DFT results

| Crystal | Space group | Method | Calculated electronic band gap [eV] | experiment |
|---|---|---|---|---|
| WPb$_2$O$_5$ | Cc, monoclinic | r²SCAN+rVV10 | 2.79 | WPb2O5 (C2/m): band gap = 3.9 eV (powder, UV/Vis reflectance absorption edge) |